Computed values

r²SCAN predicts that La3InO6 in P21/c has an electronic permittivity of 4.39, a lowest optical vibration at Γ of 58 cm⁻¹ and a highest vibration at Γ, with the longitudinal shift of 595 cm⁻¹. LDA predicts that orthorhombic Li1 N3 Si2 in #36 has a density of 3.07 g/cm³. r²SCAN predicts that hexagonal Be1 Ge3 Ni5 in #193 has a density of 8.48 g/cm³, an energy above competing phases of 114 meV/atom, a cohesive energy of 4.50 eV/atom and a states at Fermi level of 0.32 per eV per atom. r²SCAN gives 4H-strontium manganite a volume of 11.6 Å³ per atom. Experimentally, it has a volume of 11.64 Å³/atom (diffraction). r²SCAN gives tetragonal Mo2 N7 Ti6 in #123 a shear modulus of 186 GPa and a Young's modulus of 463 GPa. r²SCAN gives Sr3GeO in R-3 a density of 4.08 g/cm³, an energy above competing phases of 281 meV/atom, a cohesive energy of 3.74 eV/atom and a states at Fermi level of 0.55 per eV per atom. r²SCAN predicts that InSe in P-3m1 has a volume of 30.9 Å³ per atom. HSEsol predicts that Cu16Zn8Sn8OTe7Se24 in P1 has a volume of 23.6 Å³ per atom. r²SCANh gives La16AgBiIn14O48 in P1 a calculated band gap with spin-orbit coupling of 1.71 eV, a density of 7.23 g/cm³ and an energy above competing phases of 25 meV/atom. HSE gives hexagonal molybdenum disulphide in #190 a calculated band gap of 1.68 eV. r²SCAN+rVV10 predicts that SnSe2 in Fd-3m has a volume of 26.6 Å³ per atom. In experiments on SnSe2 (P-3m1), the volume is 25.74 Å³/atom (diffraction). rev-vdW-DF2 predicts that tetragonal Bi2 O1 S2 in #129 has a density of 7.51 g/cm³ and an energy above competing phases of -7 meV/atom. r²SCAN predicts that a neutral N vacancy in Ca2PaN3 in C2/c has a change of the net moment by a vacancy of 0.00 μB. r²SCAN gives orthorhombic Bi2 Cu3 La1 O3 Se3 in #59 a magnetic moment of 0.00 μB per atom. r²SCAN gives orthorhombic N6 Ta1 W3 in #31 a volume of 10.5 Å³ per atom. r²SCAN gives orthorhombic Ba1 I3 Tl1 in #62 a magnetic moment of 0.00 μB per atom. the study of adsorption in HSE06+D4 (starting from r²SCAN+rVV10's structures) predicts that orthorhombic Be1 Te3 Zn2(100) in #36 has an adsorption energy of CO by HSE06+D4 of -0.35 eV. r²SCAN predicts that trigonal C6 Na1 Nb9 Se6(0001) in #162 has a work function of 2.39 eV. r²SCAN gives hexagonal B5 V2 in #191 (NSP calculation) a calculated band gap of 0.00 eV. r²SCAN gives monoclinic In2 La3 O12 Sr2 Ta1(010) in #14 a surface energy of 1.03 J/m². HSE predicts that rhombohedral Ga3 Mg3 N5 in #160 has a calculated band gap of 2.30 eV. r²SCAN+rVV10 gives monoclinic B3 F1 N2 O1 in #9 a formation energy of -1.97 eV per atom. r²SCAN+rVV10 predicts that monoclinic Ge2 Li4 S4 Te3 Zn1 in #5 has a formation energy of -0.84 eV per atom. r²SCAN gives monoclinic Ge2 Na1 in #12 a density of 3.94 g/cm³, an energy above competing phases of 58 meV/atom and a cohesive energy of 3.03 eV/atom. r²SCAN predicts that hexagonal H3 S3 Tb1(10-10) in #176 (remark: 4f levels left out) has an ionization energy of 5.96 eV. r²SCAN gives tetragonal K2 Nb1 O6 Ta1(100) in #123 (remark: may be polar) a surface energy of 1.12 J/m². r²SCAN predicts that monoclinic S16 Ti15 in #8 (remark: the magnetic order is undecided) has a magnetic moment of 0.00 μB per atom. r²SCAN predicts that monoclinic Li1 N5 Ta3 Ti1(150) in #12 has a surface energy of 2.29 J/m². r²SCAN predicts that tetragonal tribarium silicate in #140 has a surface energy of the lowest termination of the easiest face of 0.67 J/m². r²SCAN predicts that Ti3In2Pb in Pmma has a bulk modulus of 86 GPa. r²SCAN gives the (10-11) surface of MgRh2Ga in P63/mmc a surface energy of 1.51 J/m². r²SCAN+rVV10 predicts that Li2ZnSiTeSe3 in Pmn21 has a calculated band gap of 1.73 eV.